Simulation summary

We ran r2SCAN on BaBiSe3 (C2/m) (remark: without LO-TO splitting) and found that its highest zone-center phonon frequency is 237 cm⁻¹.

When Mg3Zr2 (R-3m) is calculated with SevenNet-l3i5 (machine-learned potential) (remark: without LO-TO splitting), the highest zone-center phonon frequency is 237 cm⁻¹.

When ordered ZnSe0.5Te0.5 (P3m1) is calculated with r2SCAN (remark: without LO-TO splitting), the highest zone-center phonon frequency is 231 cm⁻¹.

We ran PBEsol on Sn5C3Ge2 (I-4m2) (remark: without LO-TO splitting) and found that its highest zone-center phonon frequency is 522 cm⁻¹.

When ScTaP2 (I41/amd) is calculated with PET-OMAD-S (machine-learned potential) (remark: without LO-TO splitting), the highest zone-center phonon frequency is 404 cm⁻¹.

We ran r2SCAN on SrCuSi (I41md) (remark: without LO-TO splitting) and found that its highest zone-center phonon frequency is 275 cm⁻¹.

We ran PBEsol on MoCu5 (Cmmm) (cell parameters taken from MoNi5) (remark: without LO-TO splitting) and found that its highest zone-center phonon frequency is 293 cm⁻¹.

We ran PBEsol+D3(BJ) on AsTe2 (C2/m) (+1.5% shear, axes [001] and [010]) (remark: without LO-TO splitting) and found that its highest zone-center phonon frequency is 195 cm⁻¹.

When ordered Ge0.3Si0.7 (R3m) ((0001)-plane biaxial strain: -0.75%) is calculated with r2SCAN (remark: without LO-TO splitting), the highest zone-center phonon frequency is 507 cm⁻¹. Measurements on Ge0.3Si0.7 (alloy, Fd-3m) find a highest zone-centre phonon of 499 cm⁻¹ (film, Raman).

We ran PBEsol on 1T-PdTe2 (under uniaxial strain of -1.5% in the [0001] direction) (remark: without LO-TO splitting) and found that its highest zone-center phonon frequency is 185 cm⁻¹.

We ran HSE06 on BaSrMgP2 (Cmc21) (remark: without LO-TO splitting) and found that its highest zone-center phonon frequency is 309 cm⁻¹.

When LaAuZnGa2 (I-4m2) (cell parameters taken from LaCuZnGa2) is calculated with MACE-MPA-0 (machine-learned potential) (remark: without LO-TO splitting), the highest zone-center phonon frequency is 248 cm⁻¹.

When Ru2CuAl3 (Amm2) is calculated with PBEsol (remark: without LO-TO splitting), the highest zone-center phonon frequency is 464 cm⁻¹.

When ordered Ge0.75Sn0.25S0.75Se0.25 (R3m) is calculated with PET-OMAD-S (machine-learned potential) (remark: without LO-TO splitting), the highest zone-center phonon frequency is 259 cm⁻¹.

When InSb3SeTe5 (R3m) (cell parameters taken from BiSb3SeTe5) is calculated with rVV10 (remark: without LO-TO splitting), the highest zone-center phonon frequency is 159 cm⁻¹.

We ran PBEsol on ScCuSnS3 (P21/m) (remark: without LO-TO splitting) and found that its highest zone-center phonon frequency is 305 cm⁻¹.

When CsPdO6Br (P312) is calculated with r2SCAN (remark: without LO-TO splitting), the highest zone-center phonon frequency is 664 cm⁻¹.

We ran PBEsol on TiPd4 (I4/m) (remark: without LO-TO splitting) and found that its highest zone-center phonon frequency is 201 cm⁻¹.

We ran PET-OMat-S (machine-learned potential) on NbIrCuAl (F-43m) (remark: without LO-TO splitting) and found that its highest zone-center phonon frequency is 269 cm⁻¹.

We ran r2SCAN on CuAuZnGeS4 (I-4) (remark: without LO-TO splitting) and found that its highest zone-center phonon frequency is 350 cm⁻¹.

We ran SevenNet-0 (machine-learned potential) on Hg2Cd4S3Se3 (P3m1) (cell parameters taken from Hg2Zn4S3Se3) (remark: without LO-TO splitting) and found that its highest zone-center phonon frequency is 317 cm⁻¹.

When CdGaAsSe (R3m) is calculated with PBEsol (remark: without LO-TO splitting), the highest zone-center phonon frequency is 245 cm⁻¹.

When ordered Hg0.5Cd0.5Te (Pmc21) is calculated with PBEsol (remark: without LO-TO splitting), the highest zone-center phonon frequency is 150 cm⁻¹.

We ran HSE06 on Ag2InSnSb2 (R3m) (under uniaxial strain of -2.25% in the [0001] direction) (remark: without LO-TO splitting) and found that its highest zone-center phonon frequency is 142 cm⁻¹.